Computed values

At the DFT (PBE) level, the (10-10) surface of wurtzite BP (P63mc) (16.6 Å film) shows an electron affinity (EA) of 4.45 eV. According to DFT (PBEsol), a (001)-oriented Cs2Se surface (No. 62) (slab thickness = 10.7 Å) has an electron affinity (EA) of 1.15 eV. At the PBEsol+D3(BJ) level, a sheet of Sn2S3Se (Cm) (1 layer) (remark: doubtful) shows an electron affinity (EA) of 5.23 eV. At the HSE06 hybrid DFT level, the (10-10) surface of NiAs-type MgTe (P63/mmc) (10.9 Å film) shows an electron affinity (EA) of 4.04 eV. At the PBE0@PBE level, a (100)-oriented In4AlP4Sb surface (No. 82) (slab thickness = 18.7 Å) shows an electron affinity (EA) of 3.02 eV. According to DFT (PBE), a (010)-oriented TiO2 surface (No. 62) (slab thickness = 3.8 Å) has an electron affinity (EA) of 4.23 eV. Experimentally, TiO2 (rutile, P42/mnm) has an electron affinity of 4 eV (single crystal, vacuum-reduced n-type, derived using Au work function 4.9 eV, Au Schottky barrier height). At the HSE06@PBE level, a (11-20)-oriented InAlPAs surface (No. 160) (slab thickness = 8.2 Å) shows an electron affinity (EA) of 3.68 eV. At the HSE06@PBE level, a (001) slab of stishovite (SiO2) (No. 136) (slab thickness = 8.1 Å) shows an electron affinity (EA) of 3.87 eV. Measurements on SiO2 (amorphous) find an electron affinity of 0.9 eV (298 K). According to DFT-LDA, a (10-11)-oriented BaMg2Sb2 surface (No. 164) (slab thickness = 14.9 Å) has an electron affinity (EA) of 3.65 eV. At the DFT (PBE) level, a sheet of SiP shows an electron affinity (EA) of 3.96 eV. At the DFT (PBEsol) level, a film with its surfaces parallel to the (110) planes of InP (~8 Å thick) shows an electron affinity (EA) of 3.95 eV. According to DFT-LDA, the (010) surface of ScGaN2 (Pmmn) (4.5 Å film) has an electron affinity (EA) of 2.75 eV. At the r²SCAN+D3(BJ) level, a two-dimensional structure of In2TeSe (No. 156) (2 monolayers) shows an electron affinity (EA) of 4.23 eV. According to HSE06@PBE, a (11-20)-oriented Sn2GeSeTe2 surface (No. 156) (slab thickness = 6.4 Å) has an electron affinity (EA) of 4.01 eV. At the LAK level, a two-dimensional structure of MoSSe (No. 6) (2 monolayers) (remark: doubtful) shows an electron affinity (EA) of 4.36 eV. At the DFT (PBE) level, a (0001)-oriented corundum-type In2O3 surface (No. 167) (slab thickness = 9.8 Å) shows an electron affinity (EA) of 5.10 eV. In the lab, In2O3 (Ia-3) shows an electron affinity of 4.3 eV. At the r2SCAN meta-GGA level, a (110)-oriented Nowotny–Juza LiMgAs surface (slab thickness = 4.4 Å) shows an electron affinity (EA) of 2.63 eV. At the DFT (PBEsol) level, a (110)-oriented chalcopyrite CuInSe2 surface (No. 122) (slab thickness = 6.1 Å) shows an electron affinity (EA) of 4.53 eV. In the lab, CuInSe2 (chalcopyrite, I-42d) shows an electron affinity of 4.58 eV (300 K). According to DFT (PBEsol), a (11-20)-oriented Hg2STe surface (No. 156) (slab thickness = 8.8 Å) has an electron affinity (EA) of 4.46 eV. At the DFT (PBEsol) level, a (11-20)-oriented K2PtC2 surface (No. 164) (slab thickness = 5.1 Å) shows an electron affinity (EA) of 0.58 eV. According to DFT-LDA, a two-dimensional structure of ZrSnS4 (No. 10) (1L) has an electron affinity (EA) of 6.61 eV. At the DFT-LDA level, a sheet of Sb4S3Te3 (Cm) (2 layers) (remark: doubtful) shows an electron affinity (EA) of 5.63 eV. At the DFT (PBE) level, the (110) surface of chalcopyrite ZnGeAs2 (I-42d) (4.0 Å film) shows an electron affinity (EA) of 4.33 eV. As measured, ZnGeAs2 (chalcopyrite, I-42d) has an electron affinity of 4.2 eV. According to HSE06@PBE, a sheet of BiSb3SeTe5 (Cm) (2 layers) has an electron affinity (EA) of 4.22 eV. According to r2SCAN meta-GGA, the (100) surface of TiWO5 (Pmn21) (9.5 Å film) has an electron affinity (EA) of 5.39 eV. At the DFT-LDA level, a (11-20)-oriented AgCuClBr surface (No. 156) (slab thickness = 7.9 Å) shows an electron affinity (EA) of 4.73 eV. According to DFT (PBEsol), a (001)-oriented CsGaS2-mC16 surface (slab thickness = 11.0 Å) has an electron affinity (EA) of 2.21 eV. According to WC, a sheet of AlNbN2Br2 (Pm) (2 layers) has an electron affinity (EA) of 4.56 eV. At the DFT-LDA level, a two-dimensional structure of rhombohedral CrBr3 (1L) shows an electron affinity (EA) of 4.98 eV. At the DFT (PBEsol) level, a (11-20)-oriented CdZnTe2 surface (No. 156) (slab thickness = 8.8 Å) shows an electron affinity (EA) of 3.55 eV. According to DFT-LDA, a two-dimensional structure of alpha-SnSe (No. 62) (2 monolayers) has an electron affinity (EA) of 3.88 eV. Experiment gives SnSe (orthorhombic (GeS-type, Pnma)) an electron affinity of 4.03 eV ((100) face, photoemission plus optical absorption). According to r2SCAN meta-GGA, a (0001)-oriented ilmenite-type ZnTiO3 surface (slab thickness = 18.4 Å) has an electron affinity (EA) of 3.06 eV.